First-principles data

[DFT (r2SCAN)] Ge2Si (P3m1), neutral Ge-on-Si antisite (site 1 of 2), 24-atom cell, Ge-rich (remark: doubtful: it includes the strain energy of another functional's geometry): formation energy = 0.01 eV
[r²SCAN+rVV10] rhombohedral MnBiSbTe4 (R3m, No. 160), freestanding sheet, 2 layers thick: largest spin moment on one atom = 4.318 μB
[PBE+D3] Al2MgO4 spinel: volume = 9.7 Å³/atom; vs lab value: volume 9.87 Å³/atom (diffraction)
[PBE+U] HoBi (Fm-3m), (001) surface, 6.3 Å film (remark: doubtful: the cell isn't fully relaxed): work function = 4.25 eV
[PET-OMat-S (machine-learned potential)] monoclinic Al2B3N5(100) surface (C2, No. 5), t_film = 6.3 Å: surface energy = 2.09 J/m2
[rSCAN] tetragonal KZnBi(100) surface (P4/nmm, No. 129), t_film = 7.1 Å: work function = 3.04 eV
[DFT (PBEsol)] zinc-blende CdSe (F-43m): volume = 28.1 Å³/atom; vs lab value: CdSe (P63mc): volume 28.05 Å³/atom (diffraction)
[MACE-MPA-0 (machine-learned potential)] wurtzite AlN (P6_3mc, No. 186), neutral aluminum self-interstitial, (0001) biaxial strain ε = +1%, 36-atom cell, Al-rich limit: formation energy = 7.05 eV
[DFT (PBEsol)] orthorhombic ordered Hf0.5Ti0.5Si2 (Amm2, No. 38), neutral titanium antisite on the silicon site (site 3 of 4), 30-atom simulation cell, with respect to the elemental phases: formation energy = 1.30 eV
[DFT (PBE)] fcc Sn(110) surface, t_film = 6.8 Å: work function = 3.99 eV; vs lab value: Sn (β, tetragonal, I41/amd): work function 4.38 eV (photoelectric)
[PBE+D3(BJ)] orthorhombic ordered W0.75Mo0.25Se1.5Te0.5 (Pmm2, No. 25), antimony at the tellurium position, 1-in-4 replacement: lattice constant a = 3.313 Å, lattice constant b = 13.16 Å, lattice constant c = 5.750 Å, mean distance from the doped site to its 3 nearest neighbours = 2.772 Å, change in volume per atom = -0.553 %
[DFT (LDA)] trigonal Ge3N4 (P31c, No. 159), neutral germanium-site vacancy (site 2 of 2), 28-atom supercell, N-rich conditions (remark: doubtful: it includes the strain energy of another functional's geometry): formation energy = 8.64 eV
[DFT (PBEsol)] SnGe3 (P3m1): density of states within about 0.4 eV of the Fermi level = 0.119 states/eV per atom
[PW91] Si3C2Ge (C2221), (110) surface, 9.1 Å film: theoretical band gap = 0.44 eV
[DFT (PBE)] L12 MnNi3 (Pm-3m), (111) surface, 6.2 Å film: surface energy = 2.02 J/m2
[WC] Ta3W4 (R3), neutral W vacancy (site 2 of 2), 35-atom cell, W-rich (remark: doubtful: it includes the strain energy of another functional's geometry): formation energy = 4.17 eV
[DFT (r2SCAN)] tetragonal TiTaAl6 (P4/mmm, No. 123), neutral tantalum-site vacancy, 32-atom simulation cell, with respect to the elemental phases: formation energy = 1.93 eV
[DFT (LDA)] trigonal TiSnS3Se (P3m1, No. 156), antimony at the tin position, 1-in-4 replacement (remark: doubtful): net spin moment of the cell = 0.000 μB, largest spin moment on one atom = 0.000 μB
[r²SCAN+rVV10] tetragonal ordered CdS0.5Se0.5 (P4/nmm, No. 129), chlorine at the sulfur position, 1-in-8 replacement: lattice constant a = 3.939 Å, lattice constant c = 11.10 Å, mean distance from the doped site to its 6 nearest neighbours = 2.873 Å, change in volume per atom = 0.889 %
[DFT (PBE)] hexagonal GaP(10-10) surface, t_film = 6.7 Å: ionization energy = 5.34 eV; vs lab value: GaP (F-43m): ionisation energy 6 eV (approximate)
[PBE+D3(BJ)] hexagonal ordered In0.5Ga0.5Se0.5Te0.5 (P-6m2, No. 187), arsenic at the tellurium position, 1-in-8 replacement (remark: doubtful: the moment doesn't fit the electron count, so bands are partly filled on this k-mesh): net spin moment of the cell = 0.555 μB, largest spin moment on one atom = 0.043 μB
[DFT (PBE)] orthorhombic ordered Zr0.2Ti0.8N(001) surface (Immm, No. 71), t_film = 22.9 Å: density of states within about 0.2 eV of the Fermi level = 0.457 states/eV per atom
[DFT (r2SCAN)] alpha-FeF3, chlorine at the fluorine position, 1-in-24 replacement (remark: not the ground state): net spin moment of the cell = 40 μB, largest spin moment on one atom = 4.334 μB
[DFT (PBEsol)] tetragonal ordered AlP0.5As0.5 (P-4m2, No. 115), tellurium at the arsenic position, 1-in-8 replacement: lattice constant a = 3.947 Å, lattice constant c = 5.620 Å, mean distance from the doped site to its 4 nearest neighbours = 2.694 Å, change in volume per atom = 1.070 %
[RPBE] rhombohedral ordered Mg0.4Hg0.2Zn0.4Te(11-20) surface (R3m, No. 160), t_film = 4.5 Å: electron affinity = 2.99 eV
[LAK] tetragonal ordered InAs0.25P0.5Sb0.25 (P-42m, No. 111): hole mass (harmonic mean over directions) = 0.084 m_e, energy of mixing from In4P3Sb and In4As3Sb in the P-43m structure = 2.126 meV/atom
[DFT (PBEsol)] orthorhombic Ti2NbVO8 (Cmm2, No. 35): formation energy = -2.87 eV/atom
[DFT (PBE)] rhombohedral ordered Zr0.5Ti0.5N(11-20) surface (R-3m, No. 166), t_film = 7.8 Å: work function = 2.89 eV
[DFT (PBE)] orthorhombic FeB4(010) surface (Pnnm, No. 58), t_film = 7.9 Å: density of states within about 0.2 eV of the Fermi level = 0.315 states/eV per atom, spin polarisation near the Fermi level = -26.64 %, largest spin moment on one atom = 0.709 μB
[DFT (PBEsol)] L10 CoPt(110) surface, t_film = 5.6 Å: work function = 5.26 eV
[DFT (r2SCAN)] monoclinic CsGeBr2Cl (Cm, No. 8): density = 3.798 g/cm³, mean distance to the nearest neighbour = 2.743 Å, lattice constant a = 8.081 Å, lattice constant b = 7.915 Å, lattice constant c = 5.480 Å, β of the conventional cell = 91.19 °
[rev-vdW-DF2] hexagonal NbWTe4 (P-6m2, No. 187): lattice constant a = 3.601 Å, lattice constant c = 13.89 Å